Computed values

[PBE] Hf3CN2 [P6322, no. 182]: density of electronic states g(E) within roughly 0.4 eV on either side of the Fermi level = 0.270 states/eV per atom
[PBEsol] In6P3Sb2As [Cm, no. 8] (remark: without LO-TO splitting): maximum zone-center phonon frequency (no LO-TO splitting) = 299 cm^-1
[LDA] Cd3SSeTe [Cm] (remark: doubtful: it includes the strain energy of another functional's geometry): formation enthalpy = -0.48 eV atom⁻¹
[PBEsol] cadmium oxide CdO [Fm-3m, no. 225], In(Cd) defect, dopant: In, 6.25%: density of electronic states g(E) within roughly 0.4 eV on either side of the Fermi level = 0.037 states/eV per atom
[PBE] Mg4GeSiO8 [Ima2, no. 46], Ag(Mg) defect (site 1 of 4), 1/8 substitution: unit-cell edge length a = 5.865 Å, unit-cell parameter b = 8.640 Å, cell length c = 11.72 Å, mean distance between the dopant and its 6 nearest neighbours = 2.253 Å, atomic volume change ΔΩ/Ω_0 = 3.516 %
[PET-OMat-S (machine-learned potential)] Hf2TaSi9C12 [P31m]: bulk modulus B_0 = 184 GPa
[PBEsol] intermetallic AgAl5 [C2/m, no. 12], Ga(Al) defect (next to 2 Ag and 10 Al), 1/30 substitution: density of electronic states g(E) within roughly 0.4 eV on either side of the Fermi level = 0.356 states/eV per atom
[SevenNet-0 (machine-learned potential)] cotunnite HfO2(001) surface, film thickness 9.8 Å: surface energy = 0.83 J/m^2
[PBEsol] ordered KCl0.6Br0.4(11-20) surface [R-3m, no. 166], film thickness 9.0 Å: surface energy = 0.25 J/m^2
[r2SCAN] W2MoReSeS7, isolated sheet: net magnetization = 0.08 μB/atom
[MACE-MPA-0 (machine-learned potential)] SnHfSiO6 [P2]: max. Γ phonon freq. (computed cell) = 957.2 cm^-1
[r2SCAN] intermetallic Ca3Au(010) surface [Pnma, no. 62], film thickness 14.6 Å: workfunction = 2.73 eV
[PBEsol] PtNiAl3, (11-20) film, about 8 Å thick: density of electronic states g(E) within roughly 0.2 eV on either side of the Fermi level = 0.348 states/eV per atom
[PBEsol] HfGe2TiO8 [I-4, no. 82]: calculated E_gap = 2.70 eV
[PBEsol] cubic Na2WO4: average high-frequency dielectric constant = 2.867, zero-frequency electronic refractive index (directional average) = 1.693, birefringence Δn (n_e − n_o) = 0.000; vs experimental value: refractive index 1.679 (powder, at 589 nm, grain immersion)
[HSE06@PBE] ordered In0.5Ga0.5N [P3m1, no. 156]: calculated E_gap = 1.38 eV; vs experimental value: In0.5Ga0.5N (alloy, wurtzite, P63mc): band gap 1.75 eV (film, 295 K, optical absorption)